Computed values

We ran revPBE+D3 on potassium wolframate (K2WO4) (C2/m) and found that its mean atomic volume is 18.9 Å^3/atom. In the lab, K2WO4 (C2/m) shows a volume of 18.36 Å³/atom (diffraction).
When C40 chromium disilicide is calculated with GGA-PBE, the lattice parameter a is 4.406 angstrom and the unit-cell parameter c is 6.363 angstrom. Measurements on it find a = 4.431, c = 6.364 Å (single crystal, XRD).